Calculated properties

[DFT-PBE] Zn2BeS2Se (P3m1) (remark: without LO-TO splitting): highest zone-center phonon frequency = 569 cm-1
[PET-OMat-S (machine-learned potential)] Zr7WN8 (P-3m1) (remark: without LO-TO splitting): highest zone-center phonon frequency = 503 cm-1
[MACE-MPA-0 (machine-learned potential)] RhCa2O4 (Cmce): volume = 13 Å³/atom
[PET-OMAD-S (machine-learned potential)] CdZn4Se5 (I-4m2), -1% biaxial strain in the (100) plane: energy relative to the unstrained cell = 1.596 meV/atom, mean in-plane stress, positive in tension = -1.092 GPa
[DFT-HSE06] 24R-SiC: calculated band gap = 2.6 eV; vs lab value: band gap = 2.73 eV (24-layer polytype, optical)
[DFT (LDA)] W3MoO12 (P4mm) (remark: doubtful: it includes the strain energy of another functional's geometry): formation energy = -2.5 eV/atom
[rSCAN] Ta2SrBaO6 (P4/mmm), under uniaxial strain of +1.6% in the [100] direction (remark: doubtful: it includes the strain energy of another functional's geometry): energy relative to the unstrained cell = 1.313 meV/atom
[DFT-PBEsol] TaCo3 (R-3m): volume = 12 Å³/atom; vs lab value: volume = 12.21 Å³/atom (diffraction)
[DFT-PBE] ZnCdTe2 (R3m): lowest optical phonon at the zone centre (negative if imaginary) = 35.04 cm⁻¹
[SevenNet-l3i5 (machine-learned potential)] Pb3V (Pm-3n): volume = 27 Å³/atom
[PET-OMat-S (machine-learned potential)] In2SbCl (Pmn2_1), under uniaxial strain of -2% in the [010] direction: volume = 31 Å³/atom
[DFT-r2SCAN] ZnCdK2P2 (P-6m2): calculated band gap = 0.6 eV